Rb2Li4PSb in Pmm2, No. 25 was studied in QSGW, where its computed band gap equals 1.99 eV.

Within MACE-MPA-0 (machine-learned potential), LaTaAsO in P4/nmm, No. 129 is found to have a bulk modulus of 125 GPa.

In the lab, MgLiVO4 (Cmcm) shows a = 5.628, b = 8.612, c = 6.238 Å (293 K, diffraction, on the paper's own axes). MgLiVO4 in Cmcm, No. 63 (under 5 GPa pressure) was studied in DFT-HSE06, where its lattice constant a equals 5.546 Å, its lattice constant b equals 8.457 Å, its lattice constant c equals 6.117 Å, its density equals 3.385 g/cm³, its mean distance to the nearest neighbour equals 1.768 Å and its shortest distance from V to its first shell of neighbours equals 1.661 Å.

Nb4Ni in Fmmm was studied in DFT-r2SCAN, where its density of states within about 0.2 eV of the Fermi level equals 0.980 states/eV per atom.

Within SevenNet-0 (machine-learned potential), HfTaMo2 in Fm-3m, No. 225 is found to have a longitudinal speed of sound in a polycrystal of 4.041 km/s, a transverse speed of sound in a polycrystal of 1.101 km/s and an elastic Debye temperature of 143.6 K.

ZrCuPdAl in F-43m, No. 216 was studied in DFT-PBEsol, where its elastic constant C44 equals 50.29 GPa, its Drude plasma energy (mean over directions) equals 3.727 eV, its resistivity times mean free path, ρλ (mean over directions) equals 17.21 10⁻¹⁶ Ω m², its Poisson's ratio (Hill average) equals 0.391, its longitudinal speed of sound in a polycrystal equals 5.119 km/s and its transverse speed of sound in a polycrystal equals 2.163 km/s.

Within PET-OMAD-S (machine-learned potential), Ga2AlP2As in Cm is found to have a lowest optical phonon at the zone centre (negative if imaginary) of 61.09 cm⁻¹.

HfAuCu4 in F-43m, No. 216 (under 4 GPa pressure) was studied in DFT-HSE06, where its density of states within about 0.2 eV of the Fermi level equals 0.386 states/eV per atom.

Ni3FeAl4 in P4/mmm, No. 123 was studied in AM05, where its computed band gap equals 0.00 eV.

MgSc2In in Pmmm, No. 47 was studied in optB88-vdW (remark: doubtful), where its mean Fermi velocity equals 2.301 10⁵ m/s.

SrPd2SiSb in I4mm, No. 107 was studied in MS1, where its density of states within about 0.2 eV of the Fermi level equals 0.476 states/eV per atom.

ZrRu2Zn in P4/mmm, No. 123 was studied in HSE12s, where its bulk modulus equals 198 GPa.